Computed values

We ran PBEsol on Mn2Na2AsSb (P4mm) (remark: not the ground state) and found that its formation energy is -0.17 eV per atom.
We ran MACE-MPA-0 (machine-learned potential) on AlIn5P4As2 (P3m1) and found that its elastic constant C44 is 24.28 GPa, its Poisson's ratio (Hill average) is 0.313, its Vickers hardness (empirical estimate) is 4.095 GPa, its longitudinal speed of sound in a polycrystal is 4.672 km/s, its transverse speed of sound in a polycrystal is 2.438 km/s and its elastic Debye temperature is 272.3 K.
We ran MACE-MPA-0 (machine-learned potential) on PdPtFe2 (P4/mmm) and found that its lowest optical phonon at the zone centre (negative if imaginary) is 87.56 cm⁻¹.
When BiPb2 (P6/mmm) is calculated with r²SCAN, the lowest optical phonon at the zone centre (negative if imaginary) is -41.25 cm⁻¹.
We ran PBE on Fe3Nb2Ge (P6_3/mmc) and found that its volume is 13.7 Å³ per atom.
When Be3NBi (Pmmm) is calculated with PBE, the density is 6.318 g/cm³, the mean distance to the nearest neighbour is 1.968 Å, the lattice constant a is 2.920 Å, the lattice constant b is 3.418 Å, the lattice constant c is 6.582 Å and the mean distance from the N site to its 6 nearest neighbours is 1.772 Å.
We ran r²SCAN on AsTe (Fm-3m) and found that its density of states within about 0.2 eV of the Fermi level is 0.496 states/eV per atom and its mean Fermi velocity is 15.45 10⁵ m/s.
We ran PBE on AlGa5P2As4 (R3) and found that its volume is 23.0 Å³ per atom.
When Co2Pt3Ni3 (Pmmm) is calculated with MACE-MPA-0 (machine-learned potential), the lowest optical phonon at the zone centre (negative if imaginary) is 91.17 cm⁻¹.
We ran LAK on Zr2SiGe (Pmmm) and found that its volume is 19.4 Å³ per atom.
We ran PET-OMat-S (machine-learned potential) on TiMoRe2 (Fm-3m) (-1% biaxial strain in the (110) plane) (remark: without LO-TO splitting) and found that its highest zone-center phonon is 287 cm⁻¹.
When SbNbO4 (Pna21) is measured, the band gap is 3.12 eV (powder). We ran GW (G0W0 from PBEsol) on SbNbO4 (Cmmm) and found that its calculated band gap is 0.86 eV.
When CuGe2TiO5 (P3m1) is calculated with rev-vdW-DF2, the density is 4.483 g/cm³, the mean distance to the nearest neighbour is 1.963 Å, the lattice constant a is 3.057 Å, the lattice constant c is 15.41 Å and the mean distance from the Ti site to its 6 nearest neighbours is 1.999 Å.
When In3P2As (I-4m2) is calculated with PBE, the hole mass (harmonic mean over directions) is 0.068 m_e.
In experiments on NiWO4 (P2/c), the volume is 10.65 Å³/atom (diffraction). We ran rev-vdW-DF2 on NiWO4 (Cmmm) (spins alternating (001) planes) and found that its volume is 10.6 Å³ per atom.
We ran rev-vdW-DF2 on Mo4Se3Te5 (Pm) (biaxial ε∥ = -3%, (001) plane) and found that its mean in-plane stress, positive in tension is -5.715 GPa.
When Ga2MnO4 (Fd-3m) is calculated with PBEsol (remark: doubtful), the hole mass (harmonic mean over directions) is 3.767 m_e.
We ran LDA on TiHf2Te6 (P-3m1) and found that its density of states within about 0.2 eV of the Fermi level is 0.398 states/eV per atom.
When NbTaGe4 (F222) is calculated with PET-MAD-S 1.6 (machine-learned potential), the shear modulus (Hill average) is 102.0 GPa, the Young's modulus (Hill average) is 244.7 GPa, the Poisson's ratio (Hill average) is 0.200, the longitudinal speed of sound in a polycrystal is 5.285 km/s, the transverse speed of sound in a polycrystal is 3.238 km/s and the elastic Debye temperature is 421.8 K.
We ran PBE on Cr4KCsAs4 (C2/m) (under 1 GPa pressure) and found that its volume is 20.6 Å³ per atom.
When Lu2YLaO6 (R32) (under 8 GPa pressure) is calculated with PBE, the volume is 13.9 Å³ per atom.
We ran PBE on NaMoCs2F6 (Fm-3m) (+2.4% biaxial strain in (111), no Poisson relaxation) and found that its magnetic moment is 0.30 μB per atom.
When AlScGaInO6 (Cm) (biaxial ε∥ = -1.2%, (001) plane) is calculated with PBEsol, the hole mass (harmonic mean over directions) is 2.625 m_e, the energy relative to the unstrained cell is 3.500 meV/atom and the mean in-plane stress, positive in tension is -3.695 GPa.
We ran rev-vdW-DF2 on Ge4SSe2Te (Pm) (uniaxially strained by +1% along [100]) and found that its volume is 24.4 Å³ per atom.
When Cs2O (R-3m) is measured, the band gap is 1.65 eV (powder, 4.2 K, optical absorption). We ran PBEsol on anti-CdCl2-type Cs2O and found that its calculated band gap is 0.93 eV.
We ran PET-MAD-S 1.6 (machine-learned potential) on monoclinic CoSb2 (P21/c) (+1% uniaxial strain along [100]) and found that its energy relative to the unstrained cell is 1.048 meV/atom and its uniaxial stress, positive in tension is 1.663 GPa.
We ran LDA on a 2D sheet of PtHfSe2Te2 and found that its calculated band gap is 0.00 eV.
We ran PBEsol on AlLi2Ti (Fm-3m) (remark: without LO-TO splitting) and found that its highest zone-center phonon is 474 cm⁻¹.
When a 2D sheet of AuBr is calculated with LDA, the electron affinity is 3.55 eV.
We ran PBEsol on fluorite-type GeO2 and found that its density of states within about 0.2 eV of the Fermi level is 0.026 states/eV per atom and its energy relative to the Pccn structure is 446.4 meV/atom.
When B3As2Sb (P3m1) (uniaxially strained by -2.4% along [0001]) is calculated with PBEsol, the volume is 14.8 Å³ per atom.
We ran PBEsol on CoPdSi4 (P4/mmm) (+2.25% biaxial strain in (001), no Poisson relaxation) and found that its lowest optical phonon at the zone centre (negative if imaginary) is 137.5 cm⁻¹.